DFT results

With PBEsol, we obtain for TiAl (titanium monoaluminide) (P6̄m2, No. 187) ((0001) in-plane biaxial strain of -1%) a calculated band gap of 0.00 eV. In the lab, unstrained TiAl (P4/mmm) shows a band gap of 0 eV (metallic, no gap).

Calculations on a two-dimensional (2D) nanosheet of SnZrTe₄ (in-plane εxx = εyy = +1%) with PBEsol (remark: doubtful) yield an electronic DOS in a window of about ±0.2 eV centered on the Fermi energy of 0.362 states/eV per atom.

Calculations on Zn₃SSe₂ (I4̄m2, No. 119) (under uniaxial strain of -3% in the [001] direction) with PBEsol yield a calculated band gap of 1.43 eV.

With r2SCAN, we obtain for AlMn₃Li₂O₈ (P2/c, No. 13) a max. atomic spin moment ms of 3.770 Bohr magnetons.

With HSE06, we obtain for a two-dimensional (2D) nanosheet of CrCoS₂Br₂ a max. atomic spin moment ms of 2.998 Bohr magnetons.

With PBE, we obtain for ordered Ge₁.₅Si₁.₅N₄ (P6̄, No. 174) (under uniaxial strain of +1% in the [0001] direction) an a-axis length of 7.900 Å, a c-axis lattice parameter of 3.057 Å, a crystallographic density Dx of 4.164 g/cm^3, an average nearest-neighbor distance ⟨dNN⟩ of 1.785 Å, a shortest center-to-vertex distance in the Ge coordination polyhedron of 1.852 Å and a distance from germanium to the furthest atom in its first coordination sphere of 1.878 Å.

Calculations on SnPb₃O (Pm3̄m, No. 221) with WC yield a calculated band gap of 0.00 eV.

With rev-vdW-DF2, we obtain for TaCrS₄ (P6̄m2, No. 187) ((0001) in-plane biaxial strain of +4.5%) an electronic DOS in a window of about ±0.2 eV centered on the Fermi energy of 0.638 states/eV per atom, an energy difference ΔE with respect to the unstrained lattice of 50.29 meV atom⁻¹ and an average in-plane stress (σxx + σyy)/2 (tensile > 0) of 9.342 GPa.

Calculations on B₂Te₅ (I4/m, No. 87) with PW91 yield a calculated minimum vertical band gap of 1.144 eV.

Calculations on rock-salt europium sulphide (under uniaxial strain of -1.6% in the [111] direction) with PBE yield an a-axis length of 5.821 Å, a crystallographic density Dx of 6.198 g/cm^3, an average nearest-neighbor distance ⟨dNN⟩ of 2.911 Å, a shortest center-to-vertex distance in the Eu coordination polyhedron of 2.911 Å, a distance from europium to the furthest atom in its first coordination sphere of 2.911 Å and a mean ε_trans of 0.441 %. When unstrained EuS (cubic, Fm-3m) is measured, the density is 5.74 g/cm³. When unstrained EuS (fcc, Fm-3m) is measured, a = 5.968 Å (298 K).

With MACE-MPA-0 (machine-learned potential), we obtain for ordered Sn₀.₅Ge₀.₅ (F4̄3m, No. 216) (remark: without LO-TO splitting) a highest phonon wavenumber at q = 0 (without LO–TO splitting) of 193 1/cm.

With HSE06@PBE, we obtain for a two-dimensional (2D) nanosheet of MoSe₂ (molybdenum(IV) selenide) an ionisation energy of 5.39 eV.

Calculations on CuCoZr₂ (Pm, No. 6) (under uniaxial strain of +1.5% in the [001] direction) with PBE yield an electronic DOS in a window of about ±0.2 eV centered on the Fermi energy of 0.870 states/eV per atom and an average vF of 2.279 10⁵ m/s.

Calculations on hexagonal tantalum diboride ((0001) in-plane biaxial strain of +0.75%) with PBE yield an average volume per atom of 9.3 Å3/atom. Measurements on unstrained TaB2 (P6/mmm) find a volume of 8.81 Å³/atom (diffraction).

With HSE06@PBE, we obtain for BiLiI₄ (Imma, No. 74) ((001) biaxial strain, ε∥ = +1%, ε⊥ = 0) a calculated minimum vertical band gap of 2.612 eV.

Calculations on TiCrC2 (R-3m) with PBE yield a lowest ω_opt(Γ) (< 0 if imaginary) of 162.5 1/cm.